Simulation summary

1. HfTiS4 (P-3m1): MACE-MPA-0+D3(BJ) (machine-learned potential) (remark: without LO-TO splitting) top zone-centre optical mode 350 cm-1
2. cubic CsGeCl$_3$ (Pm-3m, No. 221): CHGNet 0.3.0 (machine-learned potential) (remark: without LO-TO splitting) top zone-centre optical mode 90 cm-1 [experiment: CsGeCl3 (R3m): highest zone-centre phonon 237 cm⁻¹ (powder, unpolarised Raman)]
3. Pb$_2$SnTiO$_6$ (Pmm2, No. 25), shear strain of +2.25% between the [100] and [010] directions: DFT-PBE (remark: doubtful) harmonic mean of the directional hole effective masses 0.681 m₀
4. Ta$_2$Co$_{12}$P$_7$ (P-6, No. 174): DFT-PBEsol total magnetic moment per atom 0.12 Bohr magnetons per atom
5. CsCl-type IrZr: DFT-PBE average DOS within approximately ±0.2 eV of the Fermi level 0.920 states/eV per atom, mean Fermi velocity ⟨v$_F$⟩ 5.905 10⁵ m/s
6. HfZr$_2$O$_6$ (C2, No. 5), +1.2% uniaxial deformation along [100]: DFT-PBEsol energy relative to the unstrained structure 0.339 meV/atom, σ (uniaxial, tension positive) 0.507 GPa
7. In$_2$Cd$_3$SnO$_8$ (Cm, No. 8): SevenNet-0 (machine-learned potential) B$_0$ 102 GPa
8. Au$_2$CoSn (Fm-3m, No. 225): DFT-PBEsol average DOS within approximately ±0.2 eV of the Fermi level 1.256 states/eV per atom, mean Fermi velocity ⟨v$_F$⟩ 2.432 10⁵ m/s, electron spin polarization in an energy window around E$_F$ -66.60 %, maximum atom-resolved spin moment 1.475 Bohr magnetons
9. Li$_2$MgZrO$_4$ (I-4m2, No. 119): PET-MAD-S 1.6 (machine-learned potential) atomic volume 9.9 Å³ per atom
10. NiIn$_3$ (P6$_3$/mmc, No. 194): DFT (LDA) (remark: doubtful: it includes the strain energy of another functional's geometry) E$_{form}$ 0.14 eV atom⁻¹
11. SnMoS$_2$Se$_2$ (P3m1, No. 156), +1.6% biaxial strain in (0001), no Poisson relaxation: r2SCAN+rVV10 average DOS within approximately ±0.2 eV of the Fermi level 0.155 states/eV per atom
12. chalcopyrite CuGaSe$_2$, -1.5% equibiaxial strain in (001): DFT (LDA) calculated minimum direct energy gap 0.225 eV [experiment: unstrained CuGaSe2 (chalcopyrite, I-42d): band gap 1.7 eV]
13. WVSeTe3 (P3m1): DFT-PBE (remark: doubtful: it includes the strain energy of another functional's geometry) E$_{form}$ -0.25 eV atom⁻¹
14. InGa2P3 (P3m1), on the lattice of InGa2As3: PBE0 calculated energy gap 1.49 eV
15. WMoS4, sheet, -2% uniaxial strain along a shortest lattice vector: DFT-PBEsol lattice constant a 3.081 Å, lattice constant b 5.469 Å, mean nearest-neighbour (NN) spacing 2.385 Å, vertical height h between the lowest and highest atoms 3.143 Å, minimum first-shell distance around Mo 2.383 Å, maximum first-shell bond length around molybdenum 2.404 Å
16. CrMoO6 (P4/mbm): DFT-PBEsol E$_{form}$ -1.63 eV atom⁻¹